DFT results

formula  symmetry  case  theory  remark  result  observed
MgPt2In  P4/mmm, No. 123  -  DFT (r2SCAN)  -  formation enthalpy -0.71 eV/atom  -
InAg2Sb  R-3m, No. 166  -  r2SCAN+rVV10  -  average volume per atom 22.0 A^3/atom  -
SnSi5C6  P31m, No. 157  -  DFT (LDA)  -  direction-averaged hole mass m_h (harmonic mean) 0.700 mₑ  -
K4Pb2BiSb3  Cm  -  DFT (PBEsol)  -  DOS within ~0.4 eV of E_F 0.495 states/eV per atom; frequency of the highest optical mode at Γ in the computed cell 148.2 cm^-1; ΔE_mix vs. Ibam K2PbSb2 and Ibam K2PbBi2 0.609 meV atom⁻¹  -
Cs2Rb6Te3Se  Fmm2  -  hybrid DFT (HSE06)  -  formation enthalpy -1.13 eV/atom  -
Ga4NP2As  Cm, No. 8  -1.2% biaxial strain in the (001) plane  GFN1-xTB (tight binding)  -  E_strained − E_unstrained 2.303 meV atom⁻¹; mean in-plane stress (negative in compression) -1.538 GPa  -
BaAg2SnS2Se2  C2, No. 5  -2% biaxial strain in the (001) plane  PET-OMat-S+D3(BJ) (machine-learned potential)  -  average volume per atom 25.5 A^3/atom  -
C15 TaV2  -  +1.6% biaxial strain in the (111) plane  HISS  -  calculated energy band gap 0.00 eV  unstrained TaV2 (C-15, Fd-3m): band gap = 0 eV (a metal, no gap)
Cd4SSe2Te  P4mm, No. 99  -  DFT (r2SCAN)  -  minimum optical phonon frequency ω_min at the Γ point (imaginary modes negative) 20.92 cm^-1  -
Ga5N2PAs2  Cm, No. 8  -  DFT (PBEsol)  -  formation enthalpy -0.23 eV/atom  -
r-BN  R3m  -2% uniaxial strain along [11-20]  r2SCAN+rVV10  -  minimum optical phonon frequency ω_min at the Γ point (imaginary modes negative) 757.6 cm^-1  -
Zr3AgAl3Si2  P-62m, No. 189  -  vdW-DF3-opt1  -  average volume per atom 17.3 A^3/atom  -
HfSi2O6  Cm, No. 8  -  DFT (r2SCAN)  -  formation enthalpy -2.93 eV/atom  -
K2Na2MgZn3P4  Fmm2, No. 42  -  PET-MAD-S 1.6 (machine-learned potential)  -  average volume per atom 21.6 A^3/atom  -
AgAlSiSe4  I-4, No. 82  -  TASK  -  direction-averaged hole mass m_h (harmonic mean) 0.983 mₑ  -
MgAlGaO4  Imma  -  DFT (r2SCAN)  -  density ρ 4.551 g/cm³; mean nearest-neighbor separation 1.891 Å; cell parameter a 5.724 Å; b 5.784 Å; lattice parameter c 8.156 Å; mean distance d_avg of the 6 nearest atoms from the Al site 1.929 Å  -
HfRuVN3  Imm2, No. 44  -  DFT (PBEsol)  without LO-TO splitting  maximum zone-center phonon frequency (no LO-TO splitting) 638 cm^-1  -
InGeSbSe4  R3m  +6.75% shear strain between [11-20] and [0001]  r2SCAN+rVV10  -  minimum optical phonon frequency ω_min at the Γ point (imaginary modes negative) 26.43 cm^-1  -
HfTi2C  Cmmm  -  hybrid DFT (HSE06)  -  calculated energy band gap 0.00 eV  -
KAsF6  R-3  +3% uniaxial strain along [0001], other dimensions held  DFT (PBEsol)  without LO-TO splitting  maximum zone-center phonon frequency (no LO-TO splitting) 653 cm^-1  unstrained KAsF6 (R-3): highest zone-centre phonon = 703 cm⁻¹ (powder, infrared absorption)
Ba2SrCl6  P-62m, No. 189  +4.5% shear strain between [1-100] and [0001]  DFT (PBEsol)  without LO-TO splitting  maximum zone-center phonon frequency (no LO-TO splitting) 228 cm^-1  -
YCu2Ga2  I4/mmm, No. 139  -  MACE-MPA-0 (machine-learned potential)  -  C44 53.01 GPa; Poisson's ratio (Hill) 0.321; isotropic aggregate V_P 4.503 km s⁻¹; speed of sound (shear waves, polycrystal) 2.314 km s⁻¹; Debye temperature (elastic) 298.0 K  -
HfRuCoGa  F-43m, No. 216  -  PET-OMat-S (machine-learned potential)  without LO-TO splitting  maximum zone-center phonon frequency (no LO-TO splitting) 213 cm^-1  -
NiCu2  P-3m1, No. 164  -  DFT (r2SCAN)  without LO-TO splitting  maximum zone-center phonon frequency (no LO-TO splitting) 262 cm^-1  -